{"formula": "ZrHfCa₂N₄", "sg": "P2/m, No. 10", "xc": "DFT (LDA)", "remark": "doubtful: the gap is so narrow that the bands may be inverted", "electron band mass [m0]": 0.22}
{"formula": "PbO", "sg": "Imm2, No. 44", "case": "+1.6% biaxial strain parallel to (001), zero out-of-plane strain", "xc": "TPSS", "theoretical minimum vertical band gap [eV]": 1.541, "measured": "unstrained PbO (P4/nmm): smallest direct gap = 2.84 eV (300 K, optical absorption)"}
{"formula": "RuLiCl₆", "sg": "R3̄, No. 148", "xc": "DFT-HSE06", "remark": "not the ground state", "net magnetization [Bohr magnetons per atom]": 0.38}
{"formula": "AgRhMg₄", "sg": "P4/mmm, No. 123", "xc": "DFT-HSE06", "remark": "without LO-TO splitting", "highest optical phonon frequency at Γ [cm⁻¹]": 338}
{"formula": "Sr2OTe", "sg": "P4/nmm", "xc": "SCAN", "theoretical minimum vertical band gap [eV]": 2.363}
{"formula": "ZrTi3C2S2", "sg": "P3m1", "xc": "DFT-PBEsol", "remark": "without LO-TO splitting", "highest optical phonon frequency at Γ [cm⁻¹]": 617}
{"formula": "ZnCN2", "sg": "I-42d", "case": "at 2 GPa", "xc": "r²SCAN+D4", "theoretical minimum vertical band gap [eV]": 4.333}
{"formula": "NaBeP", "sg": "P4/nmm", "xc": "DFT-r2SCAN", "electron band mass [m0]": 0.45}
{"formula": "AlMo", "sg": "Pmma, No. 51", "xc": "WC", "electronic DOS in a window of about ±0.2 eV centered on the Fermi energy [states/eV per atom]": 0.567, "average band velocity magnitude at EF [10⁵ m/s]": 5.157}
{"formula": "Al₂In₂P₃As", "sg": "P4̄m2, No. 115", "case": "uniaxial strain ∥ [110]: +3%", "xc": "LDA (VWN)", "theoretical band-gap energy [eV]": 0.88}
{"formula": "CuLaS₂", "sg": "P3m1, No. 156", "case": "under an applied pressure of 3 GPa", "xc": "r²SCAN+D3(BJ)", "lowest optical-branch frequency at the BZ center (negative for an imaginary mode) [cm⁻¹]": 77.62, "orientationally averaged electronic relative permittivity εr,∞": 7.927, "direction-averaged n(0)": 2.816, "birefringence (ne − no)": 0.009}
{"formula": "rhombohedral GaLaO₃", "case": "(0001)-plane biaxial strain: +1.2%", "xc": "PET-OMat-S (machine-learned potential)", "mean atomic volume [Å³ per atom]": 12.4, "measured": "unstrained GaLaO3 (R-3c): volume = 11.91 Å³/atom (diffraction)"}
{"formula": "RbC₂N₂Br", "sg": "C2/m, No. 12", "case": "(001)-plane biaxial strain: -1.5%", "xc": "evGW@r²SCAN", "theoretical minimum vertical band gap [eV]": 9.356}
{"formula": "MgIrGa", "sg": "I4mm", "case": "+1% biaxial strain in the (001) plane", "xc": "DFT-r2SCAN", "cell parameter a [angstrom]": 3.195, "c-axis lattice parameter [angstrom]": 8.960, "D_calc [g cm⁻³]": 10.39, "avg. NN distance rNN [angstrom]": 2.646, "shortest Ga–X distance (X in the first shell) [angstrom]": 2.597, "out-of-plane strain normal to (001) [%]": -1.244}
{"formula": "Al₄NPAs₂", "sg": "P4̄m2, No. 115", "xc": "PET-OMAD-S (machine-learned potential)", "bulk modulus B [GPa]": 89}
{"formula": "Al2GaAs3", "sg": "R3", "xc": "DFT (LDA)", "mean atomic volume [Å³ per atom]": 22.4}
{"formula": "SnAlMg₄", "sg": "P4/mmm, No. 123", "xc": "DFT (LDA)", "heat of formation [eV per atom]": -0.02}
{"formula": "In₃CuLa₄", "sg": "Pmm2, No. 25", "case": "uniaxial strain ∥ [010]: +0.5%", "xc": "PET-OMat-S (machine-learned potential)", "remark": "without LO-TO splitting", "highest optical phonon frequency at Γ [cm⁻¹]": 150}
{"formula": "BiCsTe₂", "sg": "R3m, No. 160", "xc": "DFT-HSE06", "theoretical band-gap energy [eV]": 1.54}
{"formula": "TaZr2Ge6", "sg": "C222", "xc": "DFT-HSE06", "theoretical band-gap energy [eV]": 0.00}
{"formula": "Al₂GaN₃", "sg": "Imm2, No. 44", "case": "under an applied pressure of 9 GPa", "xc": "DFT-r2SCAN", "theoretical minimum vertical band gap [eV]": 3.993, "measured": "Al2GaN3 (alloy, P63mc): band gap = 4.87 eV (film, optical transmittance and reflectance)"}
{"formula": "NbTaTe₂", "sg": "P6̄2m, No. 189", "xc": "r²SCAN+SOC", "heat of formation [eV per atom]": 0.01}
{"formula": "Ta₃WSe₄Te₄", "sg": "P3m1, No. 156", "xc": "r²SCAN+rVV10", "D_calc [g cm⁻³]": 8.865, "avg. NN distance rNN [angstrom]": 2.680, "cell parameter a [angstrom]": 3.513, "c-axis lattice parameter [angstrom]": 27.21, "⟨dNN⟩ (Ta site, 6-fold coordination) [angstrom]": 2.714}
{"formula": "SnGaCa₂Ba₂", "sg": "P1̄, No. 2", "xc": "BEEF-vdW", "mean atomic volume [Å³ per atom]": 38.2}